Nb4ZrB6 (Cmmm)
functional: PET-OMat-S (machine-learned potential)
volume: 11.2 A^3/atom

RhSn2 (Pnma)
functional: PBEsol
volume: 19.7 A^3/atom
lab value: RhSn2 (I4/mcm): volume 19.37 Å³/atom (diffraction)

BaB2HfO6 (R-3)
functional: PBEsol
volume: 12.8 A^3/atom
lab value: BaB2HfO6 (R3c): volume 13.00 Å³/atom (295 K, diffraction)

Rh2Ni3 (Immm), (001)-plane biaxial strain: -0.75%
functional: PET-OMat-S (machine-learned potential)
volume: 12.1 A^3/atom

WIr8 (I4/mmm)
functional: HSE06
volume: 14.2 A^3/atom

Nb4CrOsB4 (P4/m)
functional: r2SCAN+rVV10
volume: 11.6 A^3/atom

Zn2GaBiO6 (R3)
functional: HSE06
volume: 11.0 A^3/atom

NiPtGe4 (P21212)
functional: MACE-MPA-0 (machine-learned potential)
volume: 17.1 A^3/atom

Zr3Se2Te4 (P-3m1), (0001)-plane biaxial strain: -0.75%
functional: rVV10
volume: 29.2 A^3/atom

ErPdBi (F-43m)
functional: PBEsol
volume: 24.4 A^3/atom

V2Ta4C3N3 (P3m1)
functional: r2SCAN
volume: 10.4 A^3/atom

silver thiophosphate (I-42m), (001)-plane biaxial strain: -2%
functional: PBEsol
volume: 20.6 A^3/atom
lab value: unstrained Ag3PS4 (Pmn21): volume 21.32 Å³/atom (diffraction)

Zr4PtCu (I422), (100)-plane biaxial strain: -2%
functional: BEEF-vdW
volume: 19.7 A^3/atom

CaPdSn2 (Cmcm)
functional: PET-OMat-S (machine-learned potential)
volume: 25.5 A^3/atom

ZrCd2 (I4_1/amd), (001)-plane biaxial strain: -2.25%
functional: r2SCAN
volume: 21.0 A^3/atom

MnIrPt6 (I4/mmm), (001)-plane biaxial strain: -1.2%
functional: PET-OMat-S (machine-learned potential)
volume: 15.2 A^3/atom

Pd4Cu3Sn2 (C2/m), (100)-plane biaxial strain: +1%
functional: SevenNet-l3i5 (machine-learned potential)
volume: 15.6 A^3/atom

gallium antimonide (Pa-3), (111)-plane biaxial strain: -1.6%
functional: r2SCAN
volume: 25.9 A^3/atom

LiAc2OsSe6 (Fm-3m)
functional: r2SCAN
volume: 24.0 A^3/atom

K4NiPdS4 (C2/m), (001)-plane biaxial strain: -1.2%
functional: PBEsol
volume: 22.5 A^3/atom

MgCdGe2As4 (C2), ordered, space group I-4
functional: PBEsol
volume: 24.7 A^3/atom

Al4N2AsSb (P3m1), external pressure of 10 GPa
functional: PET-OMat-S (machine-learned potential)
volume: 14.8 A^3/atom

La3Ag2NiGa2Sn (Cm)
functional: r2SCAN
volume: 23.3 A^3/atom

Sr4Ni3P (Pmm2)
functional: r2SCAN+rVV10
volume: 25.3 A^3/atom

Y2C3N6 (C2/m), -1% axial strain in the [010] direction
functional: HSE06
volume: 12.7 A^3/atom

C6H4BrNO2 (P-1), at 1.5 GPa
functional: r2SCAN+D3(BJ)
volume: 10.3 A^3/atom
lab value: C6H4BrNO2 (P-1) at ambient pressure: volume 11.70 Å³/atom (100 K, diffraction)

BaSrPdAg3Ga4 (I212121), +4.5% uniaxial strain along [001]
functional: r2SCAN
volume: 22.3 A^3/atom

CrFe2Co (I-4m2)
functional: MACE-MPA-0 (machine-learned potential)
volume: 10.9 A^3/atom

Mg3Cd2ZnTe6 (P3m1)
functional: HSE06
volume: 33.5 A^3/atom

Hg2SnSiP4 (Fmm2)
functional: r2SCAN
volume: 23.2 A^3/atom

arsenic trichloride (R-3), external pressure of 1.5 GPa
functional: HSE06+D3
volume: 27.7 A^3/atom

Fe5AlSi4 (P4/mmm)
functional: PET-OMat-S (machine-learned potential)
volume: 10.7 A^3/atom